First-principles data

Task: estimate the PBE result for Sc2Ir5Ga3 in R-3m (without spin polarization).
Answer: volumetric mass density 13.83 g cm⁻³, cohesive energy (E_coh) 5.98 eV atom⁻¹ and density of states at the Fermi level 0.15 per eV per atom

Q: What does r²SCAN+rVV10 give for RhC4N3 in Fmmm?
A: The calculated band gap is 0.15 eV.

Q: What does r2SCAN give for LaBO3 in Pm-3m?
A: The atomic volume is 9.4 Å³ per atom.
Experiment gives LaBO3 (Pnma) a volume of 12.52 Å³/atom (diffraction).

Task: estimate the G0W0 with the Bethe-Salpeter equation (from r²SCAN) result for Ca2Ti3O8 in C2/m (remark: estimated for the indirect exciton, with the direct one at 4.19 eV).
Answer: calculated optical bandgap at the G0W0/BSE level 4.01 eV

Q: What does r²SCAN+U give for Mg2Ni5O8 in Immm (remark: the magnetic order is undecided)?
A: The maximum local magnetic moment is 1.63 μB, the μ_0M_s is 0.17 T, the abs(P(EF)) is 55 % and the energy of the lowest non-ferromagnetic order relative to the ferromagnetic state is -2.3 meV per magnetic atom.

Q: What does r²SCAN+U give for Mg3Fe3O8 in R-3m?
A: The ΔHf is -2.18 eV atom⁻¹.

Task: estimate the r2SCAN result for Fe3Pt in I4/mmm.
Answer: volumetric mass density 11.56 g cm⁻³, signed distance to the hull of all other phases (positive above) 27 meV per atom, cohesive energy (E_coh) 5.10 eV atom⁻¹ and density of states at the Fermi level 0.68 per eV per atom

Q: What does rev-vdW-DF2 give for TlLu2AsS2 in P-3m1?
A: The atomic volume is 24.2 Å³ per atom.

Task: estimate the PBE result for Ti5B6H6 in P-6m2.
Answer: elastic shear modulus 149 GPa and modulus of elasticity 352 GPa

Task: estimate the r2SCAN result for MnFeCoSi6 in Pmm2.
Answer: volumetric mass density 5.03 g cm⁻³, cohesive energy (E_coh) 4.75 eV atom⁻¹ and density of states at the Fermi level 0.224 per eV per atom

Task: estimate the r2SCAN result for LiSrF3 in Pm-3m.
Answer: calculated minimum direct band gap 8.11 eV

Q: What does PBE give for BaSmCuS3 in Cmcm?
A: The ΔHf is -1.72 eV atom⁻¹.

Q: What does r²SCAN+U+rVV10 give for VReBr6 in P42/m?
A: The calculated minimum direct band gap is 1.09 eV.

Q: What does HSE06 give for LaI3 in Cmcm?
A: The calculated band gap is 2.65 eV.
Measurements on it find a band gap of 3.3 eV.

Q: What does r²SCAN+rVV10 give for Tl2HgTe2 in Ibam?
A: The ΔHf is -0.22 eV atom⁻¹.

Task: estimate the PBE result for AuIn2 in R-3m.
Answer: net magnetic moment μ 0.00 μB per atom

Q: What does r2SCAN give for RbAg2F6 in Aea2?
A: The volumetric mass density is 4.80 g cm⁻³, the signed distance to the hull of all other phases (positive above) is 56 meV per atom and the cohesive energy (E_coh) is 2.97 eV atom⁻¹.

Q: What does r2SCAN give for LiScBeP2 in P3m1?
A: The atomic volume is 15.3 Å³ per atom.

Task: estimate the r2SCAN result for BaHf(BO3)2 in R-3.
Answer: volumetric mass density 5.53 g cm⁻³, signed distance to the hull of all other phases (positive above) -40 meV per atom and cohesive energy (E_coh) 6.99 eV atom⁻¹

Q: What does PBE0 give for SrSnN2 in I-42d?
A: The calculated band gap is 2.92 eV.

Q: What does HSE06 give for Hf2HgSe in P63/mmc?
A: The calculated band gap is 0.00 eV.

Q: What does r²SCAN+U give for GeVF6 in R-3?
A: The atomic volume is 12.2 Å³ per atom.

Task: estimate the r²SCAN+U result for BaMnO2 in R-3m.
Answer: atomic volume 15.4 Å³ per atom

Q: What does GW (G0W0 from r²SCAN) give for BeSO4 in Pc?
A: The calculated band gap is 10.80 eV.

Task: estimate the r2SCAN result for AgInS2 in Pna21.
Answer: volumetric mass density 4.83 g cm⁻³, signed distance to the hull of all other phases (positive above) -31 meV per atom and cohesive energy (E_coh) 3.37 eV atom⁻¹
Measurements on AgInS2 (chalcopyrite, I-42d) find a density of 4.97 g/cm³.

Task: estimate the HSE06 result for KAg2NbS4 in Pma2.
Answer: calculated minimum direct band gap 2.58 eV

Q: What does r2SCAN give for AlRe2O6 in P21/c?
A: The net magnetic moment μ is 0.00 μB per atom.

Task: estimate the r²SCAN+rVV10 result for BiScSe3 in P2/m.
Answer: elastic shear modulus 21 GPa and modulus of elasticity 52 GPa

Task: estimate the r²SCAN+rVV10 result for V4O4Cl in Pmmn.
Answer: maximum local magnetic moment 1.95 μB, μ_0M_s 0.00 T, abs(P(EF)) 0.0 % and energy of the lowest non-ferromagnetic order relative to the ferromagnetic state -311 meV per magnetic atom

Q: What does a fit to the RPA's screening (on r²SCAN's bands) give for CsAl(CN2)2 in I4/mcm?
A: The inverse screening length is 1.27 Å⁻¹.

Q: What does HSE06+D3 give for Pd2TeS6 in P-1?
A: The ΔHf is -0.16 eV atom⁻¹.

Q: What does r2SCAN give for Ti9N in P6322?
A: The ΔHf is -0.41 eV atom⁻¹.